First-principles data

Compound, Space group, Case, Functional, Remark, Result, observed
YInGa2N4, I-4, -2.4% biaxial strain in the (001) plane, MS2, -, calculated VBM–CBM gap 1.5 eV, -
CdMoO₆Sr₂, I4/m, -, r2SCAN+D3(BJ), -, static ε_r 33, -
W3Rh2Pt, P4/mmm, -, OFR2, -, density of states within about 0.2 eV of the Fermi energy 0.502 states/eV per atom, -
Mn₂Sn₂Y, I4/mmm, lattice parameters set to YMn₂Ge₂ values, HSE06, without LO-TO splitting, top zone-centre optical mode 281 cm⁻¹, -
Na2CaGeCl6, R3, -, r2SCAN, -, average volume per atom 26 Å3/atom, -
B₄Fe₂Ni₄PdPt, Amm2, -, HSE06, -, density of states within about 0.4 eV of the Fermi energy 0.334 states/eV per atom; electron spin polarization in an energy window around E_F -24.16 %; largest atomic spin magnetic moment 3.236 Bohr magnetons, -
ZrIrSb, F-43m, -, PBEsol, without LO-TO splitting, top zone-centre optical mode 203 cm⁻¹, -
CdGeIn₂N₄, I4̄2m, -, r2SCAN, -, average volume per atom 14 Å3/atom, -
Ag2Au2SnSb, P4mm, -, HSE06, -, average volume per atom 21 Å3/atom, -
GeMo₂, P4/nmm, -, vdW-DF2, -, formation energy per atom 0.2 eV per atom, -
Pt₂Ta, Cmcm, strained +1.5% in shear between [001] and [100], PET-MAD-S 1.6 (machine-learned potential), -, total energy per atom referenced to zero strain 1.228 meV/atom; shearing stress (τ) 1.595 GPa, -
AlSe, Immm, -, HSE06, -, calculated VBM–CBM gap 0.0 eV, -
Na₂RbSc₃Te₆, Cm, -, HSE06, without LO-TO splitting, top zone-centre optical mode 256 cm⁻¹, -
BrGa₂IS₂, Pmm2, -, PET-OMat-S+D3(BJ) (machine-learned potential), -, incompressibility 25 GPa, -
NaO₂PPtS₂, Ima2, -, PBEsol, -, "⟨ε_∞⟩ 3.756; n_avg (long-wavelength limit, mean over directions) 1.938", -
AlW, P4/mmm, lattice parameters set to TiAl values, HSE06, without LO-TO splitting, top zone-centre optical mode 333 cm⁻¹, -
zinc-blende MgSe, F4̄3m, -, LDA, without LO-TO splitting, top zone-centre optical mode 279 cm⁻¹, -
α-OPb, -, -, rVV10, -, average volume per atom 21 Å3/atom, "volume = 19.83 Å³/atom (295 K, diffraction)"
GeSiSn₂, Pmm2, -, AM05, -, transverse elastic wave velocity in the polycrystal 2.531 km/s; Θ_D (elastic) 275.8 K, -
As₄Ga₃In, R3m, -, r2SCAN, -, average volume per atom 24 Å3/atom, -
AgHf₂W, P4/mmm, -, PET-MAD-S 1.6 (machine-learned potential), -, formation energy per atom 0.0 eV per atom, -
S₂Sr, C2/c, -, PBEsol, doubtful, static ε_r 10, -
CMoN₅Nb₅, P3m1, -, PET-OMat-S (machine-learned potential), -, lowest q = 0 optical phonon frequency ν_opt (minus sign if imaginary) 85.50 cm⁻¹, -
HgLaSi, I4₁md, -, PBEsol, -, C33 170.4 GPa; C44 49.79 GPa; Voigt-Reuss-Hill Poisson ratio ν_VRH 0.254; longitudinal acoustic velocity (polycrystalline average) 4.203 km/s; transverse elastic wave velocity in the polycrystal 2.414 km/s; Θ_D (elastic) 276.6 K, -
CsNaO₂Pd, C2/m, -, MACE-MPA-0 (machine-learned potential), -, lowest q = 0 optical phonon frequency ν_opt (minus sign if imaginary) -81.35 cm⁻¹, -
α-Ca, -, uniaxial strain ∥ [111]: -1.5%, MACE-MPA-0 (machine-learned potential), -, average volume per atom 42 Å3/atom, "unstrained Ca (Fm-3m): volume = 43.63 Å³/atom (299 K, diffraction)"
Co₂MnPt, P4/mmm, -, r2SCAN, -, lowest q = 0 optical phonon frequency ν_opt (minus sign if imaginary) 139.7 cm⁻¹, -
In4NAs3, Pmm2, -, r2SCAN+D3(BJ)-ATM, -, average volume per atom 24 Å3/atom, -
In₄SSe₃, R3m, biaxially strained by -1% in the (0001) plane, rVV10, -, lowest q = 0 optical phonon frequency ν_opt (minus sign if imaginary) 19.31 cm⁻¹, -
NbNiSn, F4̄3m, P = 3 GPa, r2SCAN, -, calculated VBM–CBM gap 0.0 eV, -
pyrite-type GeN₂, -, biaxially strained by +0.5% in the (001) plane, r2SCAN+D3(BJ), -, "lowest q = 0 optical phonon frequency ν_opt (minus sign if imaginary) 225.9 cm⁻¹; ⟨ε_∞⟩ 6.686; n_avg (long-wavelength limit, mean over directions) 2.586", -
Al₃Ga, Cmmm, -, PBEsol, -, electrical resistivity at 300 K 4 μΩ·cm, -